Calculated properties

Experiment gives CaCO3 (calcite, R-3c) a highest zone-centre phonon of 1440 cm⁻¹ (powder, film, micro-Raman). GGA-PBEsol predicts that calcite CaCO3 in R-3c (at 5 GPa) (remark: without LO-TO splitting) has a top optical phonon of 1461 cm-1.
GGA-PBEsol predicts that Al2W3TiC2 in P3m1 has a volume of 13.1 Å³/atom.
PET-OMat-S (machine-learned potential) gives HfNiGe in F-43m a lowest optical phonon at the zone centre (negative if imaginary) of 191.3 cm⁻¹.
r²SCAN gives HfTi3Al2C2 in P3m1 (remark: without LO-TO splitting) a top optical phonon of 636 cm-1.
GGA-PBEsol predicts that rhombohedral NaN3 has a mean electron mass of 1.48 m_e.
PET-OMat-S (machine-learned potential) predicts that PtPdGe in I-4m2 has an elastic constant C44 of 44.88 GPa, a Poisson's ratio (Hill average) of 0.385, a longitudinal speed of sound in a polycrystal of 4.121 km/s, a transverse speed of sound in a polycrystal of 1.785 km/s and an elastic Debye temperature of 233.4 K.
PET-OMAD-S (machine-learned potential) predicts that InGa2As2Sb in I-4m2 has a volume of 26.4 Å³/atom.
Measurements on InF3 (R-3c) find a volume of 15.19 Å³/atom (diffraction). GGA-PBEsol gives InF3 in R-3c (remark: doubtful) a volume of 15.0 Å³/atom.